{"formula": "monoclinic SrZrAs₂O₈", "sg": "C2/m", "xc": "TM", "formation enthalpy [eV atom⁻¹]": -2.24}
{"formula": "tetragonal Pt₂AuCu", "sg": "P4/mmm", "xc": "TPSS", "remark": "doubtful: it includes the strain energy of another functional's geometry", "formation enthalpy [eV atom⁻¹]": -0.02}
{"formula": "tetragonal AuGaTe₂", "sg": "I4̄2d", "xc": "vdW-DF3-opt2", "formation enthalpy [eV atom⁻¹]": -0.15}
{"formula": "monoclinic Sc₂InYN₄", "sg": "P2/m", "xc": "SG4", "formation enthalpy [eV atom⁻¹]": -1.33}
{"formula": "orthorhombic ordered Mo₀.₄W₀.₆C", "sg": "Amm2", "xc": "DFT (PBEsol)", "formation enthalpy [eV atom⁻¹]": -0.24}
{"formula": "YTeBr", "sg": "Pmmn", "xc": "rVV10", "formation enthalpy [eV atom⁻¹]": -1.74}
{"formula": "hexagonal LaTaSi₃", "sg": "P6₃/mmc", "xc": "DFT-LDA", "formation enthalpy [eV atom⁻¹]": -0.66}
{"formula": "rhombohedral ZrTeH₂", "sg": "R3̄m", "xc": "optB88-vdW", "formation enthalpy [eV atom⁻¹]": -0.63}
{"formula": "MnHfO3", "sg": "R-3", "xc": "HSE06 hybrid DFT", "formation enthalpy [eV atom⁻¹]": -2.91}
{"formula": "cubic ScZrRuCo", "sg": "F4̄3m", "xc": "DFT (PBEsol)", "formation enthalpy [eV atom⁻¹]": -0.49}
{"formula": "orthorhombic Fr₃CsPt₂H₄", "sg": "Amm2", "xc": "DFT (PBEsol)", "formation enthalpy [eV atom⁻¹]": -0.26}
{"formula": "monoclinic Al₃W₂Mo", "sg": "P2/m", "xc": "PET-OMat-S (machine-learned potential)", "formation enthalpy [eV atom⁻¹]": 0.01}
{"formula": "B27 TiSi", "lab value": "formation enthalpy -143 kJ/mol (mass spectrometry)", "xc": "HSE06 hybrid DFT", "formation enthalpy [eV atom⁻¹]": -0.83}
{"formula": "monoclinic K₆PbGeSe₆", "sg": "Cm", "xc": "r2SCAN+D3(BJ)", "remark": "doubtful: it includes the strain energy of another functional's geometry", "formation enthalpy [eV atom⁻¹]": -1.12}
{"formula": "rhombohedral BaPtZnIn", "sg": "R3m", "xc": "HSE06 hybrid DFT", "formation enthalpy [eV atom⁻¹]": -0.64}
{"formula": "tetragonal CsNaIn₂Si₂", "sg": "P4mm", "xc": "optB86b-vdW", "formation enthalpy [eV atom⁻¹]": 0.04}